Computed values

Q: What does vdW-DF2 give for CoMo (No. 123) (lattice parameters set to MoIr values)?
A: The lowest zone-center optical phonon frequency (negative if imaginary) is 83.19 cm-1.

Task: estimate the DFT (r2SCAN) result for C7Si9 (No. 160).
Answer: formation enthalpy 0.55 eV/atom

Task: estimate the r²SCAN+D3(BJ) result for InS2Sb3Se2Te2 (No. 8) (lattice parameters set to Sb3GaSe2S2Te2 values).
Answer: mean nearest-neighbour (NN) spacing 2.758 angstrom and mean distance between the indium site and the 4 closest atoms 2.708 angstrom

Q: What does HISS give for HfInPd2 (No. 123)?
A: The calculated energy gap is 0.00 eV.
In experiments on HfInPd2 (Heusler, Fm-3m), the band gap is 0 eV (a metal, no gap).

Task: estimate the hybrid DFT (HSE06) result for AsCdNTh (No. 166) (+1.5% strain applied along the [11-20] axis).
Answer: calculated minimum direct band gap 1.224 eV, E(ε) − E(0) 1.832 meV per atom and uniaxial stress (+ tensile, − compressive) 1.867 GPa

Task: estimate the DFT (PBEsol) result for CaGeP2 (I-42d).
Answer: lowest zone-center optical phonon frequency (negative if imaginary) 64.82 cm-1

Q: What does DFT (PBEsol) give for SnCSi6 (Cm)?
A: The formation enthalpy is 0.27 eV/atom.

Task: estimate the DFT (PBEsol) result for F3HLu4O4 (No. 6).
Answer: ε(0) 14.0

Q: What does r²SCAN+D3(BJ)-ATM give for cesium hexafluorohafnate (No. 164)?
A: The atomic volume is 19.2 A^3/atom.
Experiment gives it a volume of 19.65 Å³/atom (diffraction).

Q: What does MACE-MPA-0 (machine-learned potential) give for BiCaO6SbTi (No. 146)?
A: The atomic volume is 15.2 A^3/atom.

Task: estimate the MACE-MPA-0 (machine-learned potential) result for Gd3OSc (No. 221) ((001)-plane biaxial strain: -1.2%) (remark: not the ground state).
Answer: E(ε) − E(0) 2.533 meV per atom and avg. in-plane stress (+ = tension) -1.465 GPa

Q: What does DFT (r2SCAN) give for orthorhombic Ag3Sn ((001)-plane biaxial strain: +1%)?
A: The lattice parameter along the a axis is 4.869 angstrom, the b is 6.065 angstrom, the lattice parameter c is 5.143 angstrom, the theoretical density is 9.671 g cm⁻³, the mean nearest-neighbour (NN) spacing is 2.947 angstrom and the minimum distance from Ag to its nearest neighbors is 2.945 angstrom.
Experiment gives Ag3Sn (Pmmn) a = 4.78, b = 5.968, c = 5.184 Å (diffraction, on the paper's own axes). Experiment gives unstrained Ag3Sn (Cu3Ti type (oP8), Pmmn) a density of 9.93 g/cm³.

Q: What does r²SCAN+D3(BJ) give for AsBrTe (No. 186) (remark: without LO-TO splitting)?
A: The maximum zone-center phonon frequency (no LO-TO splitting) is 244 cm-1.

Task: estimate the Stillinger-Weber (force field) result for Cd2HgS6Zn3 (No. 156) ((10-10)-plane biaxial strain: -1%).
Answer: atomic volume 21.9 A^3/atom

Q: What does DFT (PBEsol) give for Ba2O9V3 (No. 4) ((001)-plane biaxial strain: +1%)?
A: The calculated energy gap is 0.00 eV.

Task: estimate the DFT (r2SCAN) result for La2RuSrY (No. 123).
Answer: atomic volume 35.9 A^3/atom

Task: estimate the QSGW result for GaIn2P3 (No. 156) ((0001)-plane biaxial strain: -0.75%).
Answer: calculated minimum direct band gap 1.760 eV

Task: estimate the hybrid DFT (HSE06) result for GdHS (No. 194).
Answer: formation enthalpy -1.68 eV/atom

Q: What does hybrid DFT (HSE06) give for Cu2HfLa (No. 123) (lattice parameters set to LaHfRh2 values)?
A: The calculated energy gap is 0.00 eV.

Q: What does hybrid DFT (HSE06) give for O2SbY2 (No. 139)?
A: The formation enthalpy is -2.88 eV/atom.

Q: What does DFT (PBEsol) give for half-Heusler RhScTe ((001)-plane biaxial strain: +0.75%)?
A: The lowest zone-center optical phonon frequency (negative if imaginary) is 174.1 cm-1.

Q: What does DFT (r2SCAN) give for Ga2O7Si2 (No. 227) (lattice parameters set to In2Si2O7 values) (remark: without LO-TO splitting)?
A: The maximum zone-center phonon frequency (no LO-TO splitting) is 833 cm-1.

Q: What does BEEF-vdW give for Ir5Rh3 (No. 123)?
A: The density of states within about 0.2 eV of the Fermi energy is 1.113 states/eV per atom.

Q: What does PET-OMat-S (machine-learned potential) give for Co4GaY (No. 216) (-3% strain applied along the [001] axis)?
A: The atomic volume is 13.7 A^3/atom.

Task: estimate the evGW@r²SCAN result for I4LiSc (No. 10).
Answer: calculated energy gap 4.66 eV

Task: estimate the hybrid DFT (HSE06) result for Al2RhRu2Ti (No. 65) (uniaxial strain ∥ [010]: +2.4%, transverse dimensions constant).
Answer: calculated energy gap 0.00 eV

Q: What does vdW-DF3-opt2 give for Cl6CsIrNaRb (No. 216)?
A: The conduction-band effective mass is 0.64 m_0.

Task: estimate the DFT (r2SCAN) result for As3Ca4Cs (No. 123).
Answer: theoretical density 2.953 g cm⁻³, mean nearest-neighbour (NN) spacing 3.084 angstrom, lattice parameter along the a axis 5.075 angstrom, lattice parameter c 11.31 angstrom and mean distance between the calcium site and the 9 closest atoms 3.325 angstrom

Q: What does hybrid DFT (HSE06) give for MnFeCoSn (Pmmm) (remark: doubtful: it relaxed to a cell whose proportions differ from the given one's by over 8%)?
A: The density of states within about 0.2 eV of the Fermi energy is 0.280 states/eV per atom, the spin polarization near EF is -9.98 %, the Hill shear modulus is 65.83 GPa, the Hill Young's modulus EH is 160.7 GPa, the largest single-site spin moment (m_max) is 4.099 Bohr magnetons and the Poisson's ratio (Voigt–Reuss–Hill average) is 0.221.

Task: estimate the PBEsol+D3(BJ) result for AsGaInP (No. 156) (remark: doubtful: the gap is so narrow that the bands may be crossed or inverted).
Answer: calculated energy gap 0.04 eV

Q: What does PET-OMAD-S+D3(BJ) (machine-learned potential) give for Cl6Cu2Sn (No. 146) ((0001)-plane biaxial strain: +3%)?
A: The lowest zone-center optical phonon frequency (negative if imaginary) is 63.07 cm-1.

Task: estimate the DFT (PBEsol) result for LaN3Zr2 (No. 139) (remark: without LO-TO splitting).
Answer: maximum zone-center phonon frequency (no LO-TO splitting) 527 cm-1